First-principles data

Calculations on CsAgF2 [#123] with HSE06@PBE yield a calculated energy gap of 3.38 eV. With DFT-HSE06, we obtain for ZnSnO2 [P4/nmm] a calculated energy gap of 2.00 eV. Calculations on Zn7S5Se2 [#119] with DFT-PBEsol yield an a of 3.848 Å, a c of 38.02 Å, a mass per unit volume of 4.577 g/cm^3 and an average nearest-neighbor distance of 2.343 Å. With DFT-PBE, we obtain for lithium iron(III) pyrophosphate [#4] (ferromagnetic configuration) a cell volume per atom of 12.3 Å^3/atom. In experiments on LiFeP2O7 (P21), the volume is 11.60 Å³/atom (diffraction). Calculations on PbZn2PBi [#99] with PET-OMAD-S (machine-learned potential) yield a minimum optical phonon frequency ω_min at the Γ point (imaginary modes negative) of 24.88 cm⁻¹. With DFT-r2SCAN, we obtain for Ga2AsSb [#160] an electronic density of states near the Fermi level (within about 0.2 eV) of 0.014 states/eV per atom. Calculations on AuSn8Sb [#21] with PW91 yield an electronic density of states near the Fermi level (within about 0.2 eV) of 0.533 states/eV per atom. With DFT-PBEsol, we obtain for Fe5Co4Ni [#166] ((0001) in-plane biaxial strain of +1.5%) (remark: doubtful) a ΔE vs. the undeformed cell of 6.547 meV/atom. Calculations on LiO8 [#12] ((001) in-plane biaxial strain of -1%) with r²SCAN+D3(BJ) yield an electronic density of states near the Fermi level (within about 0.2 eV) of 0.325 states/eV per atom. Calculations on FeCoB2 [Pmc21] with DFT (LDA) yield an electronic density of states near the Fermi level (within about 0.2 eV) of 0.675 states/eV per atom, a degree of spin polarisation around E_F of -55.88 % and a largest single-site spin moment (m_max) of 0.833 Bohr magnetons. With DFT-r2SCAN, we obtain for a 2D form of copper(II) fluoride (at the lattice parameters of AgF2) a largest single-site spin moment (m_max) of 0.753 Bohr magnetons. Calculations on Ba2SbTaO6 [#123] with revPBE yield an electronic density of states near the Fermi level (within about 0.2 eV) of 0.114 states/eV per atom. Calculations on KAuS [#63] (-0.8% axial strain in the [001] direction) with DFT-r2SCAN yield a hole effective mass (harmonic mean over directions) of 0.910 m₀. With WC, we obtain for RuCoPtSi6 [#44] an electronic density of states near the Fermi level (within about 0.2 eV) of 0.370 states/eV per atom. Calculations on MgCr4O8 [#216] (ferromagnetic configuration) with revPBE yield a magnetic moment per atom of 0.77 μ_B/atom. Calculations on γ-indium monoselenide [#160] with r²SCAN+rVV10 yield a calculated direct gap E_g,dir of 0.800 eV. Experimentally, it has a smallest direct gap of 1.35 eV (rhombohedral).